{"compound": "ordered In0.4Al0.6As", "space_group": "No. 119", "method": "SevenNet-l3i5 (machine-learned potential)", "ΔEf [eV per atom]": -0.38}
{"compound": "Al4As3P", "space_group": "P-43m", "method": "PBEsol+D3", "ΔEf [eV per atom]": -0.47}
{"compound": "Sn3GeTe3Se", "space_group": "No. 160", "method": "PBEsol", "ΔEf [eV per atom]": -0.26}
{"compound": "Si2N2O", "space_group": "Cmc21", "observed": "formation enthalpy -888 kJ/mol, or -1.84 eV/atom (powder, 298.15 K, Knudsen-cell mass spectrometry)", "method": "LDA", "remark": "doubtful: it includes the strain energy of another functional's geometry", "ΔEf [eV per atom]": -1.91}
{"compound": "beta-Cu2BaS2", "method": "PBEsol", "ΔEf [eV per atom]": -1.00}
{"compound": "VScAs2Br2", "space_group": "No. 6", "system": "2D slab, number of layers: 1", "method": "rev-vdW-DF2", "remark": "doubtful: it includes the strain energy of another functional's geometry", "ΔEf [eV per atom]": -0.77}
{"compound": "SnScGeSbTe5", "space_group": "No. 156", "method": "rVV10", "ΔEf [eV per atom]": -0.44}
{"compound": "diiron trioxide (Fe2O3)", "space_group": "No. 167", "observed": "formation enthalpy -824.2 kJ/mol", "method": "PBEsol", "ΔEf [eV per atom]": -1.25}
{"compound": "Mg3P2", "space_group": "Pn-3m", "observed": "Mg3P2 (Ia-3): formation enthalpy -464 kJ/mol (298 K)", "method": "rSCAN", "ΔEf [eV per atom]": -0.64}
{"compound": "ordered Hf0.5Zr0.5Se3", "space_group": "No. 6", "method": "PET-OMAD-S (machine-learned potential)", "remark": "doubtful: it includes the strain energy of another functional's geometry", "ΔEf [eV per atom]": -1.06}
{"compound": "barium magnesium lead antimonide (Ba2Mg4Pb3Sb)", "space_group": "No. 115", "method": "PET-OMat-S (machine-learned potential)", "ΔEf [eV per atom]": -0.42}
{"compound": "SnHfSe2S2", "space_group": "No. 8", "method": "MACE-MPA-0+D3(BJ) (machine-learned potential)", "ΔEf [eV per atom]": -1.00}